Bi2Co2GeIrVZr2 in Imm2 by r2SCAN => formation enthalpy -0.40 eV/atom
thorium osmium silicide Th3Os4Si4 in I-43m by r2SCAN => formation enthalpy -0.71 eV/atom
Ge5S6Tl2 in P2_1/c by vdW-DF3-opt2 => formation enthalpy -0.32 eV/atom
C4CoLiO4 in P-43m by r2SCAN+rVV10 => formation enthalpy -0.83 eV/atom
Ni2In2Al in P-3m1 by PBEsol => formation enthalpy -0.33 eV/atom
Ba8K8Nb8S31Te in P1 by HSEsol => formation enthalpy -1.57 eV/atom
Na2O4Te in Pbcn by revTPSS => formation enthalpy -1.45 eV/atom [observed: Na2O4Te (phase not stated): formation enthalpy = -313 kcal/mol (298 K)]
Zr4Ni5Sn4 in P-43m by r2SCAN => formation enthalpy -0.64 eV/atom
intermetallic PdSn2 in Cmce by r2SCAN => formation enthalpy -0.26 eV/atom [observed: PdSn2 (I41/acd): formation enthalpy = -150 kJ/mol (at 300 K, by direct drop calorimetry)]
SiTe2Th2 in P-3m1 by r2SCAN+D4 => formation enthalpy -1.06 eV/atom
FPb26RbSe26 in Fm-3m by r2SCAN => formation enthalpy -0.74 eV/atom
Nb24O25 in Pm-3m by r2SCAN => formation enthalpy -2.23 eV/atom